Calculated properties

Task: estimate the r2SCAN result for orthorhombic Bi$_2$TeO$_6$ [P2$_1$2$_1$2$_1$].
Answer: compression modulus 52 GPa

Q: What does HSE06 give for Ca2LaGa3HfSi2O14 [C2]?
A: The enthalpy of formation is -2.88 eV/atom.

Task: estimate the optB86b-vdW result for PbBi2O4 [P21].
Answer: exfoliation energy (E$_{exf}$) 20.5 meV Å⁻²

Task: estimate the r2SCAN result for Sr2CuPaO6 [P21/c].
Answer: average volume per atom 14.5 Å3/atom

Q: What does r²SCAN+U give for monoclinic V$_2$O$_5$ [Cc]?
A: The average volume per atom is 13.4 Å3/atom.
As measured, V2O5 (Pmmn) has a volume of 12.80 Å³/atom (292 K, diffraction).

Q: What does r2SCAN give for the (0 0 1) orthorhombic Pt$_3$NiMo$_4$ surface [Pmmn] (slab: large)?
A: The ΔE_F* (r2SCAN) is -0.62 eV.

Q: What does r²SCAN+U give for monoclinic VCuO$_4$ [C2/c] (element: O, face: (0 1 1))?
A: The surface V_O formation energy is -1.70 eV.

Q: What does r2SCAN give for the (2 1 2) tetragonal AlGa$_2$Zr surface [P4/mmm]?
A: The vacuum work function is 4.12 eV.

Q: What does r2SCAN give for rhombohedral Pb$_2$Ti$_4$C$_3$ [R$\bar{3}$m] (remark: the magnetic order is undecided)?
A: The maximum atomic magnetic moment μ$_{max}$ is 0.09 μB, the magnetic polarization J is 0.04 T, the magnitude of the spin polarization at the Fermi level is 5 % and the energy by which FM order is favored over the best competing order is 3 meV per magnetic atom.

Q: What does r2SCAN give for orthorhombic IrSi$_2$ [Cmce]?
A: The average volume per atom is 14.7 Å3/atom.

Q: What does HSE06+D3 give for orthorhombic HgSiI$_2$ [Pmma]?
A: The magnetic moment per atom is 0.00 Bohr magnetons per atom.

Q: What does r²SCAN+U give for the (10$\bar{1}$7) rhombohedral AgFeCO$_6$Se surface [R3]?
A: The surface energy σ is 0.36 J m⁻².

Q: What does r2SCAN give for full-Heusler Fe2NbAl [Fm-3m]?
A: The enthalpy of formation is -0.22 eV/atom.

Task: estimate the HSEsol result for monoclinic Ag$_2$TeO$_3$ [P2$_1$/c].
Answer: magnetic moment per atom 0.00 Bohr magnetons per atom

Q: What does r²SCAN+rVV10 give for the (21$\bar{3}$0) NiAs-type BiPt surface?
A: The surface energy σ is 0.94 J m⁻².

Task: estimate the r2SCAN result for AcCoC2 [Amm2].
Answer: compression modulus 133 GPa